According to a learned potential, on a structure that the potential relaxed and DFT didn't, SiB<sub>5</sub>C (space group Cm) has a MLIP-relaxed volume (no DFT relaxation) of 8.48 Å³ per atom, a MLIP formation energy (MLIP-relaxed structure, no DFT relaxation) of 0.029 eV per atom and a MLIP energy above competing phases (MLIP-relaxed structure, no DFT relaxation) of 142 meV atom⁻¹. At the a learned potential, on a structure that the potential relaxed and DFT didn't level, NbSb (space group I4<sub>1</sub>md) shows a MLIP-relaxed volume (no DFT relaxation) of 20.86 Å³ per atom, a MLIP formation energy (MLIP-relaxed structure, no DFT relaxation) of -0.285 eV per atom and a MLIP energy above competing phases (MLIP-relaxed structure, no DFT relaxation) of 100 meV atom⁻¹. At the a learned potential, on a structure that the potential relaxed and DFT didn't level, Ag<sub>4</sub>S<sub>4</sub>O<sub>7</sub> (space group C2) shows a MLIP-relaxed volume (no DFT relaxation) of 15.39 Å³ per atom, a MLIP formation energy (MLIP-relaxed structure, no DFT relaxation) of -0.850 eV per atom and a MLIP energy above competing phases (MLIP-relaxed structure, no DFT relaxation) of 27 meV atom⁻¹. According to a learned potential, on a structure that the potential relaxed and DFT didn't, Ni2P2O7 (space group Cc) has a MLIP-relaxed volume (no DFT relaxation) of 10.51 Å³ per atom, a MLIP formation energy (MLIP-relaxed structure, no DFT relaxation) of -2.122 eV per atom and a MLIP energy above competing phases (MLIP-relaxed structure, no DFT relaxation) of 25 meV atom⁻¹. Measurements on Ni2P2O7 (P21/c) find a volume of 10.68 Å³/atom (diffraction). According to a learned potential, on a structure that the potential relaxed and DFT didn't, AlWN<sub>3</sub> (space group Cc) has a MLIP-relaxed volume (no DFT relaxation) of 14.21 Å³ per atom, a MLIP formation energy (MLIP-relaxed structure, no DFT relaxation) of -0.490 eV per atom and a MLIP energy above competing phases (MLIP-relaxed structure, no DFT relaxation) of 353 meV atom⁻¹. According to a learned potential, on a structure that the potential relaxed and DFT didn't, Na<sub>4</sub>Fe<sub>3</sub>GaO<sub>8</sub> (space group Cc) has a MLIP-relaxed volume (no DFT relaxation) of 12.45 Å³ per atom, a MLIP formation energy (MLIP-relaxed structure, no DFT relaxation) of -1.849 eV per atom and a MLIP energy above competing phases (MLIP-relaxed structure, no DFT relaxation) of 80 meV atom⁻¹. According to a learned potential, on a structure that the potential relaxed and DFT didn't, YSbSe4 (space group P21/c) has a MLIP-relaxed volume (no DFT relaxation) of 23.41 Å³ per atom, a MLIP formation energy (MLIP-relaxed structure, no DFT relaxation) of -0.997 eV per atom and a MLIP energy above competing phases (MLIP-relaxed structure, no DFT relaxation) of 54 meV atom⁻¹. According to a learned potential, on a structure that the potential relaxed and DFT didn't, Pd10In7 (space group Cm) has a MLIP-relaxed volume (no DFT relaxation) of 16.94 Å³ per atom, a MLIP formation energy (MLIP-relaxed structure, no DFT relaxation) of -0.599 eV per atom and a MLIP energy above competing phases (MLIP-relaxed structure, no DFT relaxation) of 37 meV atom⁻¹. According to a learned potential, on a structure that the potential relaxed and DFT didn't, BiMnGaO<sub>4</sub> (space group Pnma) has a MLIP-relaxed volume (no DFT relaxation) of 13.91 Å³ per atom, a MLIP formation energy (MLIP-relaxed structure, no DFT relaxation) of -1.797 eV per atom and a MLIP energy above competing phases (MLIP-relaxed structure, no DFT relaxation) of 54 meV atom⁻¹. At the a learned potential, on a structure that the potential relaxed and DFT didn't level, RuSb3 (space group Pnma) shows a MLIP-relaxed volume (no DFT relaxation) of 24.11 Å³ per atom, a MLIP formation energy (MLIP-relaxed structure, no DFT relaxation) of -0.018 eV per atom and a MLIP energy above competing phases (MLIP-relaxed structure, no DFT relaxation) of 238 meV atom⁻¹. At the a learned potential, on a structure that the potential relaxed and DFT didn't level, Mn<sub>3</sub>O<sub>8</sub>H<sub>4</sub> (space group P-1) shows a MLIP-relaxed volume (no DFT relaxation) of 7.68 Å³ per atom, a MLIP formation energy (MLIP-relaxed structure, no DFT relaxation) of -1.468 eV per atom and a MLIP energy above competing phases (MLIP-relaxed structure, no DFT relaxation) of 79 meV atom⁻¹. At the a learned potential, on a structure that the potential relaxed and DFT didn't level, K2NiP (space group Cmcm) shows a MLIP-relaxed volume (no DFT relaxation) of 25.06 Å³ per atom, a MLIP formation energy (MLIP-relaxed structure, no DFT relaxation) of -0.301 eV per atom and a MLIP energy above competing phases (MLIP-relaxed structure, no DFT relaxation) of 61 meV atom⁻¹. At the a learned potential, on a structure that the potential relaxed and DFT didn't level, Ni4Pd11ZnSe2 (space group P4/mmm) shows a MLIP-relaxed volume (no DFT relaxation) of 14.41 Å³ per atom, a MLIP formation energy (MLIP-relaxed structure, no DFT relaxation) of -0.178 eV per atom and a MLIP energy above competing phases (MLIP-relaxed structure, no DFT relaxation) of 38 meV atom⁻¹. At the a learned potential, on a structure that the potential relaxed and DFT didn't level, ReNi (space group Pmma) shows a MLIP-relaxed volume (no DFT relaxation) of 12.54 Å³ per atom, a MLIP formation energy (MLIP-relaxed structure, no DFT relaxation) of 0.011 eV per atom and a MLIP energy above competing phases (MLIP-relaxed structure, no DFT relaxation) of 66 meV atom⁻¹. At the a learned potential, on a structure that the potential relaxed and DFT didn't level, Ba<sub>7</sub>Ru<sub>2</sub>Nb<sub>9</sub>O<sub>33</sub> (space group P2/m) shows a MLIP-relaxed volume (no DFT relaxation) of 13.52 Å³ per atom, a MLIP formation energy (MLIP-relaxed structure, no DFT relaxation) of -2.895 eV per atom and a MLIP energy above competing phases (MLIP-relaxed structure, no DFT relaxation) of 52 meV atom⁻¹. According to a learned potential, on a structure that the potential relaxed and DFT didn't, TaPd<sub>2</sub>Ge<sub>3</sub> (space group Pmmn) has a MLIP-relaxed volume (no DFT relaxation) of 16.36 Å³ per atom, a MLIP formation energy (MLIP-relaxed structure, no DFT relaxation) of -0.188 eV per atom and a MLIP energy above competing phases (MLIP-relaxed structure, no DFT relaxation) of 274 meV atom⁻¹.